Fe4LuSrO7 (Cc) by PBE+U => cell volume per atom 14 Å^3/atom
B2 caesium bromide by PBE+D3(BJ) => cell volume per atom 40 Å^3/atom
Ga4As3Bi (Pmm2), -0.75% biaxial strain in the (001) plane by DFT (r2SCAN) => cell volume per atom 25 Å^3/atom
PdFe2Ru (P4/mmm), at 4 GPa by DFT-PBEsol (remark: doubtful) => cell volume per atom 13 Å^3/atom
NiPtSi (F-43m), at 15 GPa by revPBE => cell volume per atom 14 Å^3/atom
Ag3Li (Cmmm) by DFT (LDA) => cell volume per atom 15 Å^3/atom
NiAs-type SnPt, -2% uniaxial strain along [1-100] by MACE-MPA-0 (machine-learned potential) => cell volume per atom 21 Å^3/atom; vs lab value: unstrained SnPt (P63/mmc): volume = 19.91 Å³/atom (diffraction)
B2 GaNi by SevenNet-0 (machine-learned potential) => cell volume per atom 12 Å^3/atom; vs lab value: volume = 12.02 Å³/atom (diffraction)
ordered W0.5Mo0.5B2 (P-3m1) by DFT-PBEsol => cell volume per atom 9 Å^3/atom
trigonal Te (P3121) by PET-MAD-S 1.6 (machine-learned potential) => cell volume per atom 37 Å^3/atom; vs lab value: volume = 33.94 Å³/atom (diffraction)
wurtzite indium mononitride (P6_3mc) by DFT-PBE => cell volume per atom 16 Å^3/atom; vs lab value: volume = 15.39 Å³/atom (diffraction)
fcc platinum by DFT (r2SCAN) => cell volume per atom 15 Å^3/atom; vs lab value: volume = 15.08 Å³/atom (diffraction)
SnGe2Si2 (Cm) by SevenNet-0 (machine-learned potential) => cell volume per atom 24 Å^3/atom
ordered Ga0.5Al0.5As (Pmn2_1) by SevenNet-l3i5+D3(BJ) (machine-learned potential) => cell volume per atom 23 Å^3/atom
In3Pd5 (Pbam) by PET-OMat-S (machine-learned potential) => cell volume per atom 17 Å^3/atom; vs lab value: volume = 16.35 Å³/atom (diffraction)
ordered Hf0.5Zr0.5O2 (P-4m2), +2.4% uniaxial strain along [001] by DFT-PBEsol => cell volume per atom 11 Å^3/atom
ordered Hf0.2Ti0.8N (Immm), at 12 GPa by GFN1-xTB (tight binding) => cell volume per atom 9 Å^3/atom
WC-type niobium(III) nitride (P-6m2), +1.5% biaxial strain in the (0001) plane by DFT-PBEsol => cell volume per atom 11 Å^3/atom; vs lab value: unstrained NbN (P-6m2): volume = 10.44 Å³/atom (diffraction)
Sn2CuAu (C2/m), -2% uniaxial strain along [001] by DFT-PBE => cell volume per atom 21 Å^3/atom
HgCuSTe (R3m) by DFT-PBE => cell volume per atom 26 Å^3/atom
gold dioxide (I4_1/amd) by DFT-PBEsol => cell volume per atom 14 Å^3/atom
Ta2Nb4CN2 (C2), -1% uniaxial strain along [001] by DFT-PBE => cell volume per atom 14 Å^3/atom
Al2GaP3 (Cmc2_1), Cmc21 order with 56% unlike pairs by DFT-PBE => cell volume per atom 21 Å^3/atom
NbTaO5 (Pm), +1% biaxial strain in the (001) plane by DFT-PBEsol => cell volume per atom 14 Å^3/atom
Ni2PdCoSi8 (Cm), at 1.5 GPa by DFT (r2SCAN) => cell volume per atom 13 Å^3/atom
Ti7Hf2 (Amm2), +1% uniaxial strain along [100] by PET-OMat-S (machine-learned potential) => cell volume per atom 18 Å^3/atom
Sb2AlAs3 (P3m1) by DFT (r2SCAN) (remark: doubtful: it relaxed to a cell whose proportions differ from the given one's by over 8%) => cell volume per atom 32 Å^3/atom
potassium tetrathioantimonate (R3c) by DFT-PBE => cell volume per atom 31 Å^3/atom; vs lab value: K3SbS4 (Cmc21): volume = 29.12 Å³/atom (diffraction)
BiCa2Br (P-6m2) by DFT-PBE => cell volume per atom 34 Å^3/atom
MnKTlF4 (I4mm) by PBEsol+U => cell volume per atom 17 Å^3/atom
Zn4CdS4Se (R3m), +0.75% biaxial strain in the (0001) plane by PET-MAD-S 1.6 (machine-learned potential) => cell volume per atom 22 Å^3/atom
silver aluminium oxide (P3m1) by MACE-MPA-0 (machine-learned potential) => cell volume per atom 13 Å^3/atom; vs lab value: AgAlO2 (P63/mmc): volume = 11.09 Å³/atom (diffraction)